DFT results

- SnGe2Si3N8 (space group Pm), neutral N vacancy (site 8 of 8), 28-atom cell: GGA-PBE (remark: doubtful) M<sub>tot</sub> per cell 0.458 Bohr magnetons, max. atomic spin moment m<sub>s</sub> 0.095 Bohr magnetons
- CuI (space group P4/nmm), sheet, 1 layer: r2SCAN+D3(BJ) calculated lowest direct band-gap energy E<sub>dir</sub> 2.636 eV [experiment: bulk CuI (sphalerite, F-43m): band gap 2.95 eV (298 K, direct)]
- ScGaO<sub>3</sub> (space group Pnma, no. 62), (001) face, 5.0 Å slab: GGA-PBEsol valence band maximum below the vacuum level 6.60 eV
- MgCdSe2 (space group Pmn21), (100) surface, 8.5 Å film: PET-OMat-S (machine-learned potential) E<sub>surf</sub> 0.35 J m-2
- 2H delafossite CuInO<sub>2</sub>, substitutional lead impurity at the indium site, 1 out of 8: r2SCAN meta-GGA (remark: doubtful) M<sub>tot</sub> per cell 0.125 Bohr magnetons, max. atomic spin moment m<sub>s</sub> 0.024 Bohr magnetons
- NiAs-type CrSb: DFT-LDA density of states N(E) averaged over approximately E<sub>F</sub> ± 0.4 eV 0.568 states/eV per atom, spin polarization around the Fermi energy 39.24 %, max. atomic spin moment m<sub>s</sub> 3.199 Bohr magnetons [experiment: ordered moment 2.7 μB (for Cr, 298 K, neutron diffraction)]
- SnS2 (space group Fd-3m): HSE06@PBE calculated energy band gap 2.01 eV [experiment: SnS2 (CdI2 type, P-3m1): band gap 2.22 eV (single crystal, 300 K, indirect, allowed transitions, optical absorption)]
- AgIn (space group P-6m2, no. 187), (11-20) face, 6.4 Å slab: GGA-PBEsol (remark: doubtful) density of states N(E) averaged over approximately E<sub>F</sub> ± 0.2 eV 0.352 states/eV per atom
- C15 Laves phase BaPd<sub>2</sub> (space group Fd-3m, no. 227), neutral palladium vacancy defect, Pd-rich limit, 24-atom supercell: PET-OMat-S (machine-learned potential) formation energy E<sub>f</sub> 1.41 eV
- NbWS<sub>3</sub>Se (space group Cm, no. 8): r2SCAN+D3(BJ) ΔE<sub>f</sub> -1.05 eV per atom
- Zn<sub>4</sub>S<sub>3</sub>O (space group P3m1, no. 156): MACE-MPA-0 (machine-learned potential) (remark: doubtful: the cell and its end members may not have kept one structure) alloy formation enthalpy from the P63mc parent compounds ZnO and ZnS 93.09 meV per atom
- wulfenite (PbMoO<sub>4</sub>): r2SCAN meta-GGA mean atomic volume 15.0 A^3/atom [experiment: volume 14.90 Å³/atom (diffraction)]
- hcp Mg: GGA-PBE unit-cell parameter a 3.189 Å, c lattice constant 5.209 Å, mass per unit volume 1.759 g/cm^3, average distance from each atom to its closest neighbor 3.189 Å, average distance between Mg and its 12 nearest neighbours 3.190 Å [experiment: a = 3.209, c = 5.211 Å (hcp, powder, 300 K, X-ray diffraction), density 1.74 g/cm³ (HCP, 298 K)]
- VMoNi<sub>4</sub> (space group C2/m, no. 12): TPSS density of states N(E) averaged over approximately E<sub>F</sub> ± 0.4 eV 0.786 states/eV per atom
- PdNiSi<sub>2</sub> (space group P2<sub>1</sub>/m, no. 11), (001) face, 17.8 Å slab: GGA-PBE work function 4.61 eV
- Ni<sub>4</sub>AgCuSn<sub>2</sub> (space group P4/mmm, no. 123), substitutional antimony impurity at the tin site (14-fold site), x_Sb = 12.5%: GGA-PBE density of states N(E) averaged over approximately E<sub>F</sub> ± 0.4 eV 0.585 states/eV per atom
- TiN (space group P6<sub>3</sub>/mmc, no. 194), (10-10) face, 5.0 Å slab: GGA-PBEsol E<sub>surf</sub> 2.36 J m-2
- CdAs<sub>2</sub>O<sub>6</sub> (space group P-31m, no. 162), (11-20) face, 9.8 Å slab: AM05 (remark: doubtful: it includes the strain energy of another functional's geometry) E<sub>surf</sub> 1.06 J m-2
- VW<sub>2</sub>Si<sub>6</sub> (space group Immm, no. 71): WC (remark: doubtful: it includes the strain energy of another functional's geometry) ΔE<sub>f</sub> -0.44 eV per atom
- Sc4HfZrO10 (space group Pm): r2SCANh calculated largest E<sub>g</sub> near the Fermi energy 6.055 eV, calculated E<sub>LUMO</sub> − E<sub>HOMO</sub> 6.055 eV
- WS<sub>2</sub>, substitutional bromine impurity at the sulfur site in a sheet, 1 out of 24: GGA-PBE (remark: doubtful: the moment doesn't fit the electron count, so bands are partly filled on this k-mesh) M<sub>tot</sub> per cell 0.556 Bohr magnetons, max. atomic spin moment m<sub>s</sub> 0.101 Bohr magnetons
- Mg<sub>3</sub>Au (space group P6<sub>3</sub>/mmc, no. 194), (0001) face, 17.2 Å slab: DFT-LDA density of states N(E) averaged over approximately E<sub>F</sub> ± 0.2 eV 0.314 states/eV per atom
- zinc-blende HgSe: SevenNet-l3i5 (machine-learned potential) G<sub>H</sub> 12.52 GPa, Young's modulus (Voigt–Reuss–Hill average) 34.25 GPa, elastic stiffness constant C<sub>11</sub> 52.92 GPa, elastic stiffness constant C<sub>12</sub> 38.35 GPa, elastic stiffness constant C<sub>44</sub> 17.99 GPa, Poisson's ratio (Voigt–Reuss–Hill average) 0.368 [experiment: shear modulus 14.8 GPa (isotropic average of measured elastic constants), C11 62.2 GPa (ultrasonic wave velocities), C12 46.4 GPa (ultrasonic), C44 22 GPa (at 300 K, by pulse-echo sound-velocity measurements), Poisson's ratio 0.361 (isotropic average of measured elastic constants)]
- Cu3Se2 (space group Cm), neutral Cu vacancy (7-fold site), 30-atom cell, Cu-rich: GGA-PBE formation energy E<sub>f</sub> 0.37 eV
- Hf<sub>3</sub>Ti<sub>3</sub>N<sub>4</sub>O<sub>6</sub> (space group Amm2, no. 38), substitutional chlorine impurity at the oxygen site (next to 4 Ti), x_Cl = 16.7%: PBE+U M<sub>tot</sub> per cell 1 Bohr magnetons, max. atomic spin moment m<sub>s</sub> 0.965 Bohr magnetons
- ZrTiTe3Se, sheet: PET-OMAD-S (machine-learned potential) alloy formation energy referenced to the corresponding ZrTiSe<sub>4</sub> and ZrTiTe<sub>4</sub> sheets 0.463 meV per atom
- GeSnSSe (space group R3m, no. 160), (11-20) face, 6.0 Å slab: GGA-PBEsol electron affinity (EA) 4.08 eV
- rutile-type NiF<sub>2</sub>, neutral oxygen interstitial defect, supercell of 24 atoms: GGA-PBEsol maximum atomic displacement in the host lattice 1.503 Å
- chalcopyrite CuInSe<sub>2</sub>, neutral selenium vacancy defect, supercell of 32 atoms: GGA-PBE average outward relaxation of the first-neighbor shell around the defect 0.083 Å, maximum atomic displacement in the host lattice 0.642 Å
- Heusler Co2MnGa (space group Fm-3m), (110) surface, 4.0 Å film: GGA-PBEsol net spin moment 1.30 μB/atom
- Mg<sub>2</sub>ZnCdCl<sub>8</sub> (space group P-1, no. 2): PBE+D3(BJ) G<sub>H</sub> 11.35 GPa, Young's modulus (Voigt–Reuss–Hill average) 29.02 GPa, highest Gamma-point phonon wavenumber of the calculated cell 321.0 cm⁻¹, alloy formation enthalpy from the C2/m parent compounds MgCdCl<sub>4</sub> and MgZnCl<sub>4</sub> 4.380 meV per atom
- antifluorite Mg<sub>2</sub>Ge, (311) face, 5.8 Å slab: GGA-PBEsol work function 4.23 eV